Calculations on CuMo₅ (space group P4/mmm, tetragonal) with DFT (PBEsol) yield a bulk resistivity at room temperature of 40.6 μΩ cm. In experiments on OsB2 (orthorhombic, Pmmn) at ambient pressure, the resistivity is 36 μΩ cm (ceramic, 300 K, four-probe ac resistivity). With DFT (PBEsol), we obtain for orthorhombic OsB2 (space group Pmmn) (at 1.5 GPa) a bulk resistivity at room temperature of 24.9 μΩ cm. Calculations on La5Al (space group Cmmm) with DFT (PBEsol) (remark: doubtful) yield a bulk resistivity at room temperature of 140.5 μΩ cm. Calculations on NZr₂ (space group P4₂/mnm, tetragonal) with DFT (PBEsol) yield a bulk resistivity at room temperature of 22.6 μΩ cm. Calculations on SiTiW (space group I4mm, tetragonal) with DFT (PBEsol) yield a bulk resistivity at room temperature of 31.1 μΩ cm. With DFT (PBEsol), we obtain for NbTa₂ (space group I4/mmm, tetragonal) a bulk resistivity at room temperature of 15.3 μΩ cm. Calculations on GaHfRh₄Zn₂ (space group P4/mmm, tetragonal) with r2SCAN meta-GGA yield a bulk resistivity at room temperature of 7.8 μΩ cm. With r2SCAN meta-GGA, we obtain for Ir₃Ni (space group P6̄m2, hexagonal) a bulk resistivity at room temperature of 16.8 μΩ cm. With DFT (PBEsol), we obtain for Mo₄NbTa (space group P3̄m1, trigonal) a bulk resistivity at room temperature of 4.5 μΩ cm. With r2SCAN meta-GGA, we obtain for Sr3CaAu (space group Pm-3m) a bulk resistivity at room temperature of 20.8 μΩ cm. With r2SCAN meta-GGA, we obtain for Sr2PdAgN (space group P4/mmm) a bulk resistivity at room temperature of 26.6 μΩ cm. Calculations on CaRu2SiP (space group I4mm) with r2SCAN meta-GGA yield a bulk resistivity at room temperature of 26.9 μΩ cm. With DFT (PBEsol), we obtain for Si₄TaTiV₂ (space group Pmm2, orthorhombic) a bulk resistivity at room temperature of 18.9 μΩ cm. Calculations on IrPt₇ (space group Fm3̄m, cubic) with r2SCAN meta-GGA yield a bulk resistivity at room temperature of 14.8 μΩ cm. Calculations on Au3Ni (space group P63/mmc) with r2SCAN meta-GGA yield a bulk resistivity at room temperature of 5.7 μΩ cm. When unstrained K (Im-3m) is measured, the resistivity is 7 μΩ cm (273 K). With DFT (PBEsol), we obtain for K (space group Im-3m) (-2% biaxial strain in the (001) plane) a bulk resistivity at room temperature of 5.7 μΩ cm. Calculations on Mo3Cu (space group Pm-3n) with DFT (PBEsol) yield a bulk resistivity at room temperature of 31.4 μΩ cm. With DFT (PBEsol), we obtain for InMgNSc₂ (space group P4/mmm, tetragonal) (remark: doubtful) a bulk resistivity at room temperature of 39.7 μΩ cm. As measured, unstrained CoSi2 (fluorite, Fm-3m) has a resistivity of 15 μΩ cm (298 K, approximate). Calculations on fluorite-type cobalt disilicide (space group Fm3̄m, cubic) (uniaxially strained by -3% along [111], zero transverse strain) with DFT (PBEsol) yield a bulk resistivity at room temperature of 8.6 μΩ cm. With r2SCAN meta-GGA, we obtain for SrIr2B2 (space group Fddd) a bulk resistivity at room temperature of 35.3 μΩ cm. Calculations on Cu₃SiY₂ (space group R3̄m, rhombohedral) with r2SCAN meta-GGA yield a bulk resistivity at room temperature of 40.2 μΩ cm. With r2SCAN meta-GGA, we obtain for Ag₂MgSc (space group Fm3̄m, cubic) (lattice parameters set to MgScCu₂ values) a bulk resistivity at room temperature of 9.8 μΩ cm. With r2SCAN meta-GGA, we obtain for MgLaAg2 (space group R-3m) a bulk resistivity at room temperature of 28.3 μΩ cm. Calculations on CHfNTi (space group I4₁md, tetragonal) (lattice parameters set to HfZrCN values) with r2SCAN meta-GGA yield a bulk resistivity at room temperature of 48.9 μΩ cm.